Computed values

wurtzite HgTe (P63mc) / PET-OMAD-S (machine-learned potential) / volume 34.6 Å³ per atom; vs experimental value: HgTe (F-43m): volume 33.70 Å³/atom (diffraction)
GaAlNP (P3m1) / PW91 / volume 16.1 Å³ per atom
Al₂NP (P3m1), biaxial ε∥ = +1.5%, (0001) plane / r²SCAN / volume 15.3 Å³ per atom
CoAg₂Al₅ (P3̄m1), +1.6% uniaxial strain parallel to [0001] / EAM (force field) (remark: doubtful: it relaxed to a cell whose proportions differ from the given one's by over 8%) / volume 16.2 Å³ per atom
InGaTe₂ (P6̄m2), biaxial ε∥ = +1.6%, (0001) plane / PBEsol+D3 / volume 32.7 Å³ per atom
In₂AlNAs₂ (P3m1), 4.5 GPa / r2SCAN+rVV10 / volume 20.5 Å³ per atom
In4Te2SeS (Fmm2), at 1 GPa / PET-OMAD-S (machine-learned potential) / volume 27.3 Å³ per atom
InYAl2N4 (P-42m) / GGA-PBE / volume 13.6 Å³ per atom